Simulation summary

When CoSe (#194) is calculated with PET-OMat-S (machine-learned potential), the V/N is 14.7 Å^3/atom. Experiment gives it a volume of 15.12 Å³/atom (diffraction).
We ran SCAN on BaSrMn2O6 (P-6m2) (spins alternating (0001) planes) and found that its total magnetic moment per atom is 0.00 μ_B/atom.
We ran GGA-PBEsol on Co3Ge2S2 (R-3m) (+1.2% uniaxial strain along [0001]) and found that its density of states N(E) averaged over approximately E_F ± 0.2 eV is 0.661 states/eV per atom, its spin polarization near the Fermi level is 7.60 %, its highest spin magnetic moment among all atomic sites is 0.077 Bohr magnetons, its E_strain is 1.315 meV per atom and its uniaxial stress σ (positive in tension) is 2.387 GPa.
When karrooite (Ti2MgO5) (#63) (+4.5% shear strain between [010] and [001]) is calculated with CHGNet 0.3.0 (machine-learned potential), the E_strain is 4.010 meV per atom and the shearing stress (τ) is 2.409 GPa.
We ran GGA-PBE on α-PbO2-type SnO2 (#60) and found that its E_form is -1.59 eV/atom. In the lab, SnO2 (rutile, P42/mnm) shows a formation enthalpy of -138.8 kcal/mol, or -2.006 eV/atom.
When zinc-blende ZnSe (#216) is calculated with revPBE, the V/N is 25.0 Å^3/atom. Experimentally, it has a volume of 22.55 Å³/atom (diffraction).
When cubic SrRuO3 (Pm-3m) is calculated with MACE-MPA-0 (machine-learned potential), the ΔE relative to I4/mcm is 29.07 meV per atom.
When ZrNbCSi (R3m) is calculated with GGA-PBEsol, the density of states N(E) averaged over approximately E_F ± 0.2 eV is 0.673 states/eV per atom and the average band velocity magnitude at E_F is 3.605 10⁵ m/s.
When stishovite (SiO2) (P42/mnm) (at 8 GPa) is calculated with PBE+D3(BJ), the compression modulus is 325 GPa. Experimentally, SiO2 (stishovite, P42/mnm) at ambient pressure has a bulk modulus of 314 GPa.
We ran MACE-MPA-0 (machine-learned potential) on WZrN2 (#187) and found that its V/N is 11.1 Å^3/atom.
We ran GLLB-SC on Cs2PtC2 (P-3m1) (-2.25% biaxial strain in the (10-10) plane) and found that its electron effective mass m* is 0.35 m_0.
When tetragonal WSi2 (I4/mmm) is calculated with PET-OMat-S (machine-learned potential), the E_form is -0.33 eV/atom. Experimentally, WSi2 (I4/mmm) has a formation enthalpy of -22.168 kcal/mol (298 K).